Task: estimate the DFT-HSE06 result for a random substitutional alloy of Gd<sub>0.625</sub>Ca<sub>0.375</sub>TiO<sub>3</sub> (Pnma).
Answer: calculated band gap 0.87 eV

Q: What does DFT-HSE06 give for a random alloy of Sr2V0.375Ti0.625O4 (I4/mmm)?
A: The calculated band gap is 2.70 eV.

Task: estimate the DFT-HSE06 result for a random substitutional alloy of Y<sub>0.5</sub>Bi<sub>0.5</sub>VO<sub>4</sub> (I4<sub>1</sub>/amd).
Answer: calculated band gap 4.20 eV
When undoped Y0.5Bi0.5VO4 (alloy, I41/amd) is measured, the band gap is 2.7 eV (diffuse reflectance onset).

Q: What does DFT-HSE06 give for a random substitutional alloy of Ag<sub>0.312</sub>Cu<sub>2.688</sub>PS<sub>4</sub> (Pmn2<sub>1</sub>)?
A: The calculated band gap is 2.29 eV.